{"formula": "CaSnO3", "sg": "Cmcm", "xc": "r²SCAN", "cell volume per atom [Å^3/atom]": 12.2, "expt.": "CaSnO3 (Pm-3m): volume = 10.97 Å³/atom (diffraction)"}
{"formula": "W2Ir9Pt", "sg": "P4/mmm, no. 123", "case": "neutral Ir on the Pt site (Ir_Pt), 48-atom simulation cell", "xc": "PBEsol", "density of states within about 0.4 eV of the Fermi energy [states/eV per atom]": 0.688}
{"formula": "Rb2LiCoCl6", "sg": "P-3m1, no. 164", "case": "(11-20) surface plane, 13.7 Å thick", "xc": "HSE06", "calculated energy band gap [eV]": 3.21}
{"formula": "Bi2AsSe", "sg": "R-3m, no. 166", "case": "(11-20) surface plane, 10.2 Å thick", "xc": "HSE06", "calculated energy band gap [eV]": 0.00}
{"formula": "Mg2TiGeN4", "sg": "Pmn2_1, no. 31", "xc": "HSE06", "hole eff. mass (directional harmonic avg.) [m0]": 1.374}
{"formula": "K2NaIrH6", "sg": "Fm-3m, no. 225", "case": "Ti substituting for Ir (Ti_Ir), 1 of 4 replaced", "xc": "LDA", "remark": "doubtful: it includes the strain energy of another functional's geometry", "substitution energy [eV]": 2.52}
{"formula": "Sc5AlN6", "sg": "Pmmm, no. 47", "xc": "HSE06", "calculated widest gap in the density of states around EF [eV]": 1.167, "calculated HOMO-LUMO energy gap ΔEHL [eV]": 1.167}
{"formula": "Mn5Si3-type Y5Si3", "xc": "r2SCAN+SOC", "density of states within about 0.4 eV of the Fermi energy [states/eV per atom]": 0.560}
{"formula": "VRh2", "case": "(100) film, about 10 Å thick, with Pt for the outermost Rh", "xc": "TM", "WF [eV]": 4.82}
{"formula": "Pd8Ga2Ge", "sg": "Immm, no. 71", "xc": "HSE12s", "density of states within about 0.4 eV of the Fermi energy [states/eV per atom]": 0.277}
{"formula": "HfPdSi", "sg": "Pnma, no. 62", "case": "Nb substituting for Hf (Nb_Hf), 1 of 8 replaced", "xc": "GAM", "calculated HOMO-LUMO energy gap ΔEHL [eV]": 0.000}
{"formula": "Ir2Co", "sg": "C2/m, no. 12", "xc": "HSE06", "total magnetic moment per atom [μ_B/atom]": 0.94}